Calculated properties

1. NaLa2PaSe6 (No. 146): HSE06 calculated direct gap E_g^dir 2.91 eV, calculated band gap with SOC 2.71 eV, calculated minimum direct band gap with spin-orbit coupling 2.75 eV
2. Rb2UBr4F2 (No. 12): r2SCAN+U calculated direct gap E_g^dir 2.11 eV, calculated band gap with SOC 1.88 eV
3. KAg2RhCl6 (R-3): HSE06 calculated direct gap E_g^dir 3.18 eV, calculated band gap with SOC 3.13 eV
4. tantalum dioxide (No. 88): GW (G0W0 from r2SCAN) calculated direct gap E_g^dir 1.15 eV, VBM quasiparticle weight Z 0.70, quasiparticle residue at the bottom of the conduction band 0.73, calculated band gap with SOC 0.87 eV, calculated minimum direct band gap with spin-orbit coupling 1.10 eV; vs measured: TaO2 (P42/mnm): band gap 0.3 eV (film, spectroscopic ellipsometry)
5. C8H18N2NiS2 (No. 7): HSE06 calculated direct gap E_g^dir 3.56 eV, calculated band gap with SOC 3.53 eV
6. Ag2WTe4O12 (No. 15): HSE06 calculated direct gap E_g^dir 3.90 eV, calculated band gap with SOC 3.79 eV, calculated minimum direct band gap with spin-orbit coupling 3.81 eV
7. PrTbNBr3 (No. 12): r2SCAN+rVV10 (remark: 4f levels left out) calculated direct gap E_g^dir 2.65 eV
8. Y2MgPtO6 (No. 146): HSE06 calculated direct gap E_g^dir 4.06 eV, calculated band gap with SOC 4.06 eV, calculated minimum direct band gap with spin-orbit coupling 4.06 eV
9. SrPbMo2O8 (No. 119): HSE06 calculated direct gap E_g^dir 4.99 eV, calculated band gap with SOC 4.70 eV, calculated minimum direct band gap with spin-orbit coupling 4.79 eV
10. Ba3CoRu2O9 (No. 164): HSE06 calculated direct gap E_g^dir 2.11 eV
11. Rb3DySc2Se6 (No. 12): r2SCAN+rVV10 (remark: 4f levels left out) calculated direct gap E_g^dir 2.44 eV
12. B4TeO8 (No. 15): HSE06 calculated direct gap E_g^dir 5.64 eV, calculated band gap with SOC 5.48 eV, calculated minimum direct band gap with spin-orbit coupling 5.55 eV
13. Pb2Mn3O8 (No. 12): HSE06 calculated direct gap E_g^dir 2.26 eV, calculated band gap with SOC 2.04 eV
14. Pb4SeBr6 (No. 44): HSE06 calculated direct gap E_g^dir 2.75 eV, calculated band gap with SOC 2.20 eV, calculated minimum direct band gap with spin-orbit coupling 2.28 eV; vs measured: optical gap 1.6 eV (reflection spectra), optical gap 1.6 eV (single crystal, 298 K, approximate value, reflectance)
15. InTi2(PO4)3 (No. 167): HSE06 calculated direct gap E_g^dir 2.94 eV, calculated band gap with SOC 2.91 eV
16. Sr2CuO2F (No. 166): r²SCAN calculated direct gap E_g^dir 2.78 eV
17. TlGdI4 (No. 2): r2SCAN+rVV10 calculated direct gap E_g^dir 2.08 eV, calculated band gap with SOC 1.69 eV
18. SrCa2BiN (No. 123): HSE06 calculated direct gap E_g^dir 0.83 eV, calculated band gap with SOC 0.36 eV, calculated minimum direct band gap with spin-orbit coupling 0.36 eV
19. CsAgYCl6 (No. 5): r2SCAN+rVV10 calculated direct gap E_g^dir 0.75 eV
20. BaO2 (P21/c): HSE06 calculated direct gap E_g^dir 4.44 eV, calculated band gap with SOC 4.41 eV
21. ErTmO2Se (No. 11): r²SCAN (remark: 4f levels left out) calculated direct gap E_g^dir 3.45 eV
22. RbYbHfF7 (Cmcm): HSE06 calculated direct gap E_g^dir 2.03 eV, calculated band gap with SOC 1.41 eV, calculated minimum direct band gap with spin-orbit coupling 1.41 eV
23. Rb2Tl3InBr6 (No. 12): HSE06 calculated direct gap E_g^dir 2.97 eV, calculated band gap with SOC 2.81 eV, calculated minimum direct band gap with spin-orbit coupling 2.83 eV
24. Tl2OsCl6 (C2/m): HSE06 calculated direct gap E_g^dir 1.47 eV
25. RbIrPbH6 (No. 156): HSE06 calculated direct gap E_g^dir 3.14 eV, calculated band gap with SOC 2.65 eV, calculated minimum direct band gap with spin-orbit coupling 2.94 eV
26. Pb2ZnNpO8 (No. 65): HSE06 calculated direct gap E_g^dir 2.84 eV
27. Fr2LiYI6 (No. 225): r2SCAN+rVV10 calculated direct gap E_g^dir 3.40 eV, calculated band gap with SOC 3.18 eV, calculated minimum direct band gap with spin-orbit coupling 3.18 eV
28. Ba3Al2Bi4 (No. 15): HSE06 calculated direct gap E_g^dir 0.79 eV, calculated band gap with SOC 0.32 eV, calculated minimum direct band gap with spin-orbit coupling 0.32 eV
29. Na2LiMgH5 (Cmc21): r²SCAN calculated direct gap E_g^dir 3.31 eV
30. K4BiF (No. 63): HSE06 calculated direct gap E_g^dir 0.82 eV, calculated band gap with SOC 0.44 eV, calculated minimum direct band gap with spin-orbit coupling 0.44 eV
31. Ba3Fe2TiO9 (No. 186): r2SCAN+U calculated direct gap E_g^dir 1.06 eV
32. Ag2CdSiSe2S2 (No. 5): HSE06 calculated direct gap E_g^dir 1.85 eV, calculated band gap with SOC 1.70 eV